r2SCAN meta-GGA predicts that Sn₃Si in P-4m2, No. 115 (remark: metallic, and in good metals electrons carry most of the heat; the lattice part leaves out scattering by electrons, so may be too high) has a mean lattice thermal conductivity at 300 K of 21.23 W/(m K), a lattice thermal conductivity across the c axis at 300 K of 22.61 W/(m K), a lattice thermal conductivity along the c axis at 300 K of 18.47 W/(m K) and a mean lattice thermal conductivity at 300 K with a single isotope of each element of 22.81 W/(m K).
r2SCAN meta-GGA gives Zn3Se2O in Cmc21 a mean lattice thermal conductivity at 300 K of 8.684 W/(m K) and a mean lattice thermal conductivity at 300 K with a single isotope of each element of 9.023 W/(m K).
In experiments on ZnGa2O4 (Fd-3m) at ambient pressure, the thermal conductivity is 22.9 W/(m K) (single crystal, 295 K, 2-omega method). PET-MAD-S 1.6 (machine-learned potential) predicts that spinel ZnGa2O4 in Fd-3m (at 6 GPa) has a mean lattice thermal conductivity at 300 K of 25.85 W/(m K) and a mean lattice thermal conductivity at 300 K with a single isotope of each element of 26.38 W/(m K).
Experiment gives unstrained BN (cubic, F-43m) a thermal conductivity of 6 W/(cm K), or 600 W/(m K) (polycrystal). Experiment gives unstrained BN (zinc blende, F-43m) a thermal conductivity of 7.4 W/(cm K) (300 K, highest experimentally achieved). PET-OMAD-S (machine-learned potential) gives BN in F-43m (-1% biaxial strain in the (111) plane) a mean lattice thermal conductivity at 300 K of 899.5 W/(m K), a lattice thermal conductivity across the c axis at 300 K of 903.4 W/(m K), a lattice thermal conductivity along the c axis at 300 K of 891.7 W/(m K) and a mean lattice thermal conductivity at 300 K with a single isotope of each element of 1688 W/(m K).
PET-OMat-S (machine-learned potential) predicts that AlBN₂ in P3m1, No. 156 (P = 10 GPa) has a mean lattice thermal conductivity at 300 K of 42.27 W/(m K), a lattice thermal conductivity across the c axis at 300 K of 37.51 W/(m K), a lattice thermal conductivity along the c axis at 300 K of 51.78 W/(m K) and a mean lattice thermal conductivity at 300 K with a single isotope of each element of 42.75 W/(m K).
PET-MAD-S 1.6 (machine-learned potential) gives Al8NP7 in P-4m2 (at 3 GPa) a mean lattice thermal conductivity at 300 K of 64.27 W/(m K), a lattice thermal conductivity across the c axis at 300 K of 64.49 W/(m K), a lattice thermal conductivity along the c axis at 300 K of 63.82 W/(m K) and a mean lattice thermal conductivity at 300 K with a single isotope of each element of 64.27 W/(m K).
PET-OMat-S+D3(BJ) (machine-learned potential) gives HfSe₂ in R-3m, No. 166 (P = 1 GPa) a mean lattice thermal conductivity at 300 K of 7.052 W/(m K), a lattice thermal conductivity across the c axis at 300 K of 9.362 W/(m K), a lattice thermal conductivity along the c axis at 300 K of 2.431 W/(m K) and a mean lattice thermal conductivity at 300 K with a single isotope of each element of 7.127 W/(m K).
r2SCAN meta-GGA predicts that Li₃NaS₂ in P-4m2, No. 115 has a mean lattice thermal conductivity at 300 K of 2.574 W/(m K), a lattice thermal conductivity across the c axis at 300 K of 2.906 W/(m K), a lattice thermal conductivity along the c axis at 300 K of 1.908 W/(m K) and a mean lattice thermal conductivity at 300 K with a single isotope of each element of 2.597 W/(m K).
r2SCAN meta-GGA predicts that AlGaCu₂O₄ in Pmma, No. 51 (remark: doubtful) has a mean lattice thermal conductivity at 300 K of 27.39 W/(m K) and a mean lattice thermal conductivity at 300 K with a single isotope of each element of 27.84 W/(m K).
r2SCAN meta-GGA gives In₈P₇As in F-43m, No. 216 (remark: doubtful) a mean lattice thermal conductivity at 300 K of 40.28 W/(m K) and a mean lattice thermal conductivity at 300 K with a single isotope of each element of 40.49 W/(m K).
r2SCAN meta-GGA gives Zn2CdSe3 in Cmc21 a mean lattice thermal conductivity at 300 K of 6.744 W/(m K) and a mean lattice thermal conductivity at 300 K with a single isotope of each element of 6.896 W/(m K).
PET-OMat-S+D3(BJ) (machine-learned potential) predicts that MgPt₃O₆ in Cmmm, No. 65 has a mean lattice thermal conductivity at 300 K of 34.37 W/(m K) and a mean lattice thermal conductivity at 300 K with a single isotope of each element of 34.87 W/(m K).
In experiments on GeTe (R3m), the thermal conductivity is 2.04 W/(m K) (lattice part), the thermal conductivity is 8 W/(m K) (300 K) and the thermal conductivity is 4.4 W/(m K). PET-OMAD-S (machine-learned potential) gives rhombohedral GeTe a mean lattice thermal conductivity at 300 K of 5.888 W/(m K), a lattice thermal conductivity across the c axis at 300 K of 5.976 W/(m K), a lattice thermal conductivity along the c axis at 300 K of 5.710 W/(m K) and a mean lattice thermal conductivity at 300 K with a single isotope of each element of 6.038 W/(m K).
r2SCAN meta-GGA predicts that In₅P₂AsSb₂ in R3m, No. 160 (remark: doubtful: two programs disagree under PBEsol) has a mean lattice thermal conductivity at 300 K of 10.69 W/(m K), a lattice thermal conductivity across the c axis at 300 K of 11.92 W/(m K) and a mean lattice thermal conductivity at 300 K with a single isotope of each element of 10.73 W/(m K).
In the lab, Al0.5Ga0.5As (alloy, F-43m) at ambient pressure shows a thermal conductivity of 11 W/(m K) (alloy). PET-OMAD-S (machine-learned potential) predicts that CuPt-ordered GaAlAs2 in R3m (at 1 GPa) has a mean lattice thermal conductivity at 300 K of 31.95 W/(m K), a lattice thermal conductivity across the c axis at 300 K of 32.88 W/(m K), a lattice thermal conductivity along the c axis at 300 K of 30.08 W/(m K) and a mean lattice thermal conductivity at 300 K with a single isotope of each element of 32.31 W/(m K).
r2SCAN meta-GGA gives HgAg₂SiS₄ in I-42m, No. 121 (remark: doubtful) a mean lattice thermal conductivity at 300 K of 0.462 W/(m K), a lattice thermal conductivity across the c axis at 300 K of 0.493 W/(m K) and a mean lattice thermal conductivity at 300 K with a single isotope of each element of 0.462 W/(m K).
PET-OMat-S (machine-learned potential) predicts that LaYO3 in P-3m1 (at 7.5 GPa) has a mean lattice thermal conductivity at 300 K of 4.682 W/(m K), a lattice thermal conductivity across the c axis at 300 K of 4.672 W/(m K), a lattice thermal conductivity along the c axis at 300 K of 4.702 W/(m K) and a mean lattice thermal conductivity at 300 K with a single isotope of each element of 4.684 W/(m K).
PET-OMat-S (machine-learned potential) gives TiGeO4 in Cmmm a mean lattice thermal conductivity at 300 K of 13.30 W/(m K) and a mean lattice thermal conductivity at 300 K with a single isotope of each element of 13.47 W/(m K).
PET-OMat-S (machine-learned potential) gives half-Heusler ScPdBi in F-43m a mean lattice thermal conductivity at 300 K of 8.224 W/(m K) and a mean lattice thermal conductivity at 300 K with a single isotope of each element of 8.293 W/(m K).
PET-OMAD-S (machine-learned potential) gives Ba₂SeTe in R-3m, No. 166 a mean lattice thermal conductivity at 300 K of 4.037 W/(m K), a lattice thermal conductivity across the c axis at 300 K of 3.758 W/(m K), a lattice thermal conductivity along the c axis at 300 K of 4.595 W/(m K) and a mean lattice thermal conductivity at 300 K with a single isotope of each element of 4.092 W/(m K).
PET-OMAD-S (machine-learned potential) predicts that SnGe in Imm2 (remark: metallic, and in good metals electrons carry most of the heat; the lattice part leaves out scattering by electrons, so may be too high) has a mean lattice thermal conductivity at 300 K of 11.56 W/(m K) and a mean lattice thermal conductivity at 300 K with a single isotope of each element of 12.13 W/(m K).
PET-OMAD-S (machine-learned potential) predicts that ScGaAlN3 in Imm2 (at 2.5 GPa) has a mean lattice thermal conductivity at 300 K of 8.910 W/(m K) and a mean lattice thermal conductivity at 300 K with a single isotope of each element of 8.931 W/(m K).
When ZrCoSb (F-43m) is measured, the thermal conductivity is 21 W/(m K) (half-Heusler, 298 K). PET-OMat-S (machine-learned potential) gives half-Heusler ZrCoSb in F-43m a mean lattice thermal conductivity at 300 K of 20.82 W/(m K) and a mean lattice thermal conductivity at 300 K with a single isotope of each element of 22.02 W/(m K).
PET-OMat-S (machine-learned potential) predicts that hexagonal GaInO₃ ((11-20) plane strained biaxially by +1.6%) has a mean lattice thermal conductivity at 300 K of 12.96 W/(m K), a lattice thermal conductivity across the c axis at 300 K of 14.80 W/(m K), a lattice thermal conductivity along the c axis at 300 K of 9.291 W/(m K) and a mean lattice thermal conductivity at 300 K with a single isotope of each element of 13.01 W/(m K).